orthorhombic YNiIn2 [Cmcm] was studied in GGA-PBEsol, where its average volume per atom equals 20 Å3/atom. In the lab, it shows a volume of 20.52 Å³/atom (diffraction).
Within r²SCAN, Ga2AlBP4 [R3m] (-0.75% biaxial strain in the (11-20) plane) (remark: doubtful) is found to have an average high-frequency dielectric constant of 9.057 and a mean long-wavelength refractive index of 3.010.
orthorhombic Cd2Ag3 [Immm] was studied in vdW-DF3-opt1, where its theoretical bandgap energy equals 0.0 eV.
tetragonal BaZrN2 [P4/nmm] was studied in r²SCAN, where its density ρ equals 5.830 g/cm³, its nearest-neighbor distance averaged over all atoms equals 2.237 Å, its unit cell dimension a equals 4.170 Å, its c equals 8.404 Å and its mean Zr-site bond distance (CN = 5) equals 2.168 Å. Experimentally, it has a = 4.161, c = 8.392 Å (powder, diffraction).
Within r2SCAN+rVV10, trigonal TiTaS3Se [P3m1] (fixed HfTaS3Se cell) is found to have a nearest-neighbor distance averaged over all atoms of 2.488 Å and a mean Ti-site bond distance (CN = 6) of 2.501 Å.
Within DD-RSH-CAM, rhombohedral Na2LiAg3C6 [R32] (uniaxial strain ε = +2.25% along [11-20]) is found to have a theoretical minimum direct energy gap of 4.740 eV.
trigonal Na2ThP2 [P-3m1] (uniaxial strain ε = +3% along [0001]) was studied in r2SCAN+SOC, where its strain energy equals 3.475 meV atom⁻¹ and its uniaxial tensile stress (negative in compression) equals 1.447 GPa.
trigonal RbSrTlCl6 [P312] was studied in r2SCAN+D4, where its ΔHf equals -1.9 eV/atom.
Within HSE, Sc2Au4ZnGa [P4/mmm] (on the lattice of Sc2Rh4ZnGa) is found to have a density of electronic states g(E) within roughly 0.2 eV on either side of the Fermi level of 0.330 states/eV per atom.
orthorhombic NdRhIn2 [Cmcm] was studied in GGA-PBEsol, where its density ρ equals 9.096 g/cm³, its nearest-neighbor distance averaged over all atoms equals 2.747 Å, its unit cell dimension a equals 4.431 Å, its cell parameter along the b axis equals 9.919 Å, its c equals 7.921 Å and its mean first-shell distance at the Nd site equals 2.713 Å. Experimentally, it has a = 4.425 Å (polycrystal, X-ray diffraction, on the paper's own axes).
2H-Ag (+1% equibiaxial strain in (11-20)) was studied in GFN1-xTB (tight binding), where its strain energy equals 1.708 meV atom⁻¹ and its mean in-plane stress (negative in compression) equals 1.454 GPa.
Within r2SCAN+SOC, hexagonal Zr3Ti3Al2Si [P-62m] is found to have a density of electronic states g(E) within roughly 0.2 eV on either side of the Fermi level of 1.027 states/eV per atom.
Within r²SCAN, tetragonal Mn2Pd3Cu [P4/mmm] (remark: doubtful: it relaxed to a cell whose proportions differ from the given one's by over 8%) is found to have a density of electronic states g(E) within roughly 0.4 eV on either side of the Fermi level of 0.304 states/eV per atom and a highest spin moment of any atom of 4.239 μ_B.
Within LDA, monoclinic Zn3PdAg [C2/c] (fixed Ni3PdAg cell) is found to have a density of electronic states g(E) within roughly 0.2 eV on either side of the Fermi level of 0.269 states/eV per atom.
Within optB88-vdW, monoclinic Sr3La3P3Te2Se [Cm] (remark: doubtful) is found to have an electron effective mass m* of 0.38 mₑ.
Within r²SCAN, trigonal YHf2N3 [P-3m1] is found to have a density ρ of 10.87 g/cm³, a nearest-neighbor distance averaged over all atoms of 2.280 Å, a unit cell dimension a of 3.263 Å, a c of 8.085 Å and a mean Hf-site bond distance (CN = 6) of 2.268 Å.